Simulation summary

YScGaN3 (Imm2) ((001) in-plane biaxial strain of -1.5%) was studied in DFT-PBEsol, where its directional harmonic mean hole mass ⟨1/mh*⟩⁻¹ equals 0.460 m_0, its strain energy per atom equals 7.055 meV atom⁻¹ and its mean in-plane stress (negative in compression) equals -6.336 GPa. Ta2VC3 (C2/c) (sheared by +3.38% between the [100] and [010] axes) was studied in DFT (LDA), where its mean density of states in a window of roughly ±0.4 eV centred on EF equals 0.439 states/eV per atom. MnPtPdNi (Pmmm) was studied in DFT-PBE, where its magnetization M equals 1.14 μB/atom. Within CHGNet 0.3.0 (machine-learned potential), SnGe (F-43m) is found to have an average volume per atom of 30.4 Å^3/atom. Within DFT-PBE, HfN (P63/mmc) (under uniaxial strain of +1.6% in the [0001] direction) is found to have a min. optical phonon freq. at Γ (imag. as negative) of 130.1 1/cm. Hf5Zr2C7 (I4/mmm) ((001) in-plane biaxial strain of -2%) was studied in DFT-PBEsol, where its cell length a equals 3.205 angstrom, its c equals 32.62 angstrom, its density equals 11.49 g cm⁻³, its average distance from each atom to its closest neighbor equals 2.266 angstrom, its shortest center-to-vertex distance in the C coordination polyhedron equals 2.266 angstrom and its maximum distance from C to its first-shell neighbors equals 2.344 angstrom. InAu3O2 (Pmma) (under uniaxial strain of +0.75% in the [001] direction) was studied in DFT-PBEsol, where its average volume per atom equals 18.7 Å^3/atom. Within PBE+D3(BJ), BiVC2 (P3m1) is found to have a cell length a of 3.465 angstrom, a c of 11.79 angstrom, a density of 7.692 g cm⁻³ and an average distance from each atom to its closest neighbor of 2.102 angstrom. Li2Se (Fm-3m) was studied in PET-OMat-S (machine-learned potential), where its average volume per atom equals 18.0 Å^3/atom. When it is measured, the volume is 18.05 Å³/atom (diffraction). A sheet of SnBiSbTe4 (under an in-plane biaxial strain of -1.5%) was studied in DFT-PBE, where its strain energy per atom equals 3.429 meV atom⁻¹ and its average in-plane stress (tensile positive) equals -1.514 N/m. BaSrMn2O6 (P-6m2) was studied in DFT-PBE (remark: not the ground state), where its average volume per atom equals 13.5 Å^3/atom. Within DFT-r2SCAN, Mg4HfTiSe8 (P2221) is found to have a directional harmonic mean hole mass ⟨1/mh*⟩⁻¹ of 0.597 m_0.